r2SCAN gives CaMg2Ag3 [P4/mmm] a calculated band gap of 0.00 eV.
HSE06 predicts that AmCl5 [P-1] has a calculated band gap of 2.47 eV.
r2SCAN predicts that NiCu5Al2 [Pbam] has a calculated band gap of 0.00 eV.
r2SCAN predicts that CrNiAl12 [Amm2] has a calculated band gap of 0.00 eV.
r2SCAN predicts that langasite-type Sr3Ga3TaSi2O14 has a calculated band gap of 4.70 eV.
HSE06 predicts that Sr2Fe2O5 [Fmmm] has a calculated band gap of 3.12 eV. When Sr2Fe2O5 (Ima2) is measured, the band gap is 2.0 eV (film, optical transmission edge).
HSE06 predicts that MnNBr3 [C2/m] has a calculated band gap of 1.54 eV.
HSE06 gives RbLi2TeI [I4mm] a calculated band gap of 3.48 eV.
HSE06 predicts that CsCaHfF7 [Cmcm] has a calculated band gap of 8.91 eV.
r2SCAN gives TiTaCrRu [P4mm] a calculated band gap of 0.00 eV.
HSE06 predicts that UNp3N4 [I4/mmm] has a calculated band gap of 0.00 eV.
r2SCAN predicts that Ba3Ca2Au4Zn2 [P-3m1] has a calculated band gap of 0.00 eV.
HSE06 predicts that CaGaAs [Pnma] has a calculated band gap of 0.00 eV.
r²SCAN+U gives Ba2LaFe3O9 [P-3m1] a calculated band gap of 0.16 eV.
r2SCAN predicts that Y3Pd7Ga4 [C2/m] has a calculated band gap of 0.00 eV.
HSE06 predicts that C9H12N2O6 [P1] has a calculated band gap of 4.33 eV.
r2SCAN predicts that KBa2IO6 [R-3] has a calculated band gap of 3.71 eV.
HSE06 predicts that Ba6Ag2O [P21/c] has a calculated band gap of 0.00 eV.
r²SCAN+rVV10 predicts that Rb2TiCl4F2 [C2/m] has a calculated band gap of 2.44 eV.
r2SCAN gives GaN [P42/mnm] a calculated band gap of 2.34 eV. In the lab, GaN (2H, P63mc) shows a band gap of 3.44 eV (direct).
HSE06 gives C12H11N3O4 [P21] a calculated band gap of 2.74 eV.
HSE06 predicts that ZnNi3B4O10 [P1] has a calculated band gap of 5.31 eV.
r2SCAN predicts that Rh5Pd [P4/mmm] has a calculated band gap of 0.00 eV.
HSE06 predicts that Na3Li3MnCl8 [R-3m] has a calculated band gap of 5.61 eV.
HSE06 predicts that Y6OsI10 [P-1] has a calculated band gap of 0.68 eV.
HSE06 predicts that Tl2CuCl2F2 [Cmce] has a calculated band gap of 2.58 eV.
r²SCAN+rVV10 gives RbBaPSe4 [P21/m] a calculated band gap of 1.72 eV.
HSE06 predicts that CsYGe2Cl8 [P-1] has a calculated band gap of 4.35 eV.
r2SCAN gives VCrInC [P-3m1] a calculated band gap of 0.00 eV.
HSE06 predicts that plumboselite (Pb3O2(SeO3)) has a calculated band gap of 3.58 eV.
r2SCAN gives Ti2AuIn [Pmmn] a calculated band gap of 0.00 eV.
HSE06 gives potassium Kurrol's salt (KPO3) [P21/c] a calculated band gap of 7.01 eV.